Calculated properties

Zn5Se4Te in R3m, (11-20) surface, 6.0 Å film | GGA-PBEsol (remark: doubtful: it includes the strain energy of another functional's geometry) | surface energy γ: 0.47 J/m2
fluorite-type PtAl2(110) slab in Fm-3m, No. 225, 12.6 Å film | rSCAN (remark: doubtful: it includes the strain energy of another functional's geometry) | surface energy γ: 1.41 J/m2
ZnSeO4(001) slab in P2/c, No. 13, 4.8 Å film | CHGNet 0.3.0+D3(BJ) (machine-learned potential) (remark: doubtful: the cells may differ in a second way, such as a distortion that only some of them made, so their differences needn't come from the stated change) | surface energy γ: -0.04 J/m2
Mg2CdHgTe4 in Cm, No. 8 | GGA-PBE | ΔEf: -0.59 eV/atom
rutile SnO2(001) slab in P4_2/mnm, No. 136, 6.5 Å film | GGA-PBE | CBM depth below vacuum: 6.11 eV; vs measured: SnO2 (rutile, P42/mnm): electron affinity 4.5 eV (approximate, from conduction band minimum versus vacuum)
PtHg2GaPb2 in R-3m, No. 166, neutral platinum vacancy (V_Pt), 24-atom cell, from the pure elements | PET-OMat-S (machine-learned potential) | formation energy: 0.93 eV
InOBr in Pmmn, No. 59, ultrathin sheet, 1 layer | r2SCAN+rVV10 | CBM depth below vacuum: 4.63 eV
Cd2P3I(001) slab in C2/c, No. 15, 3.7 Å film | GGA-PBEsol | calculated minimum vertical band gap: 1.389 eV; vs measured: bulk Cd2P3I (Cc): band gap 1.83 eV
HfSn2N4 in P2_1/m, No. 11 | PET-OMat-S (machine-learned potential) | ΔEf: -0.36 eV/atom
ZrSn2S3Se3 in Cm, sheet, 2 layers | PBE0@PBE (remark: doubtful) | VBM depth below vacuum: 6.63 eV
Al2Cd in I4/mmm, neutral Cd vacancy, 27-atom cell, Cd-rich | PBE+D4 (remark: doubtful: it includes the strain energy of another functional's geometry) | formation energy: 0.78 eV
HfSnO4 in Cmmm | GGA-PBEsol | cell volume per atom: 12.3 Å3/atom
zinc-blende CdS(110) slab, 6.2 Å film | HSE | calculated band gap: 2.81 eV; vs measured: bulk CdS (sphalerite, F-43m): band gap 2.4 eV
Zn4Te2SeS in P-42m, No. 111 | GGA-PBE | electron band mass: 0.09 m_e
MgZnTe2(11-20) slab in P3m1, No. 156, 4.4 Å film | HSE06@PBE | calculated band gap: 3.61 eV
TlGaSeTe in R3m, No. 160, ultrathin sheet, 2 layers | PBE+D3(BJ) | calculated band gap: 0.00 eV